DFT results

formula  space group  system  functional  remark  result  experiment
LaBS₃  P2₁/m, monoclinic  (1 0 0) slab, 10.0 Å thick film  HISS  -  theoretical direct gap E_g,dir 3.138 eV  bulk LaBS3 (Pna21): band gap 3.18 eV
ZrGeSSe₃  Cmc2₁, orthorhombic  free-standing 2D crystal, 1 layer thick  SG4  -  theoretical direct gap E_g,dir 1.062 eV  -
GeSe  Imm2, orthorhombic  (1 0 0) slab, 11.3 Å thick film  PBEsol  -  theoretical direct gap E_g,dir 0.825 eV  bulk GeSe (Pnma): smallest direct gap 1.15 eV (single crystal, room-temperature absorption)
Pb₆Se₅Te  P3̄m1, trigonal  (101̄0) slab, 11.3 Å thick film  PBEsol  -  theoretical direct gap E_g,dir 0.683 eV  -
Pb3SeTe2  Pmmn  (100) surface, 6.7 Å film  HSE06  doubtful: the gap is so narrow that the bands may be crossed or inverted  theoretical direct gap E_g,dir 0.172 eV  -
CsBr₂  I4/mmm, tetragonal  -  HSE06  -  theoretical direct gap E_g,dir 3.232 eV  -
ScHfTaO₆  P4₂nm, tetragonal  (1 0 0) slab, 7.2 Å thick film  HSE06  -  theoretical direct gap E_g,dir 5.176 eV  -
Ga₂AlAs₃  Cc, monoclinic  -  HISS+SOC  -  theoretical direct gap E_g,dir 1.913 eV; hole effective mass (harmonic mean over directions) 0.227 mₑ  -
Cu2CdGeSeTe3  Cm  (010) surface, 8.5 Å film  HSE06  -  theoretical direct gap E_g,dir 1.561 eV  -
ordered Mg₀.₄Cd₀.₄Zn₀.₂S  Imm2, orthorhombic  -  HSE06  -  theoretical direct gap E_g,dir 3.059 eV  -
GeBiSbTe₄  C2/m, monoclinic  free-standing 2D crystal, N = 2 layers  rev-vdW-DF2  -  theoretical direct gap E_g,dir 0.497 eV  bulk GeBiSbTe4 (trigonal, R-3m): band gap 0.2 eV
Cs2PbCl2At2  I4/mmm  (100) surface, 14.1 Å film  HSE06  -  theoretical direct gap E_g,dir 3.036 eV  -
CaSb₂O₄  C2/m, monoclinic  free-standing 2D crystal, 1 layer thick  HISS  -  theoretical direct gap E_g,dir 4.827 eV; hole effective mass (harmonic mean over directions) 0.789 mₑ  -
AgZn₂GaS₄  -  (100)-oriented film, ~11 Å slab cut parallel to {110} of the tetragonal parent structure, with Te occupying the outermost S sites  HISS+SOC  -  theoretical direct gap E_g,dir 2.273 eV  -
BaAgSbSe₃  P2₁/m, monoclinic  (0 1 0) slab, 12.7 Å thick film  HISS+SOC  -  theoretical direct gap E_g,dir 1.876 eV  -
BaPbCl₄  P4/mmm, tetragonal  -  PBEsol  -  theoretical direct gap E_g,dir 3.479 eV  -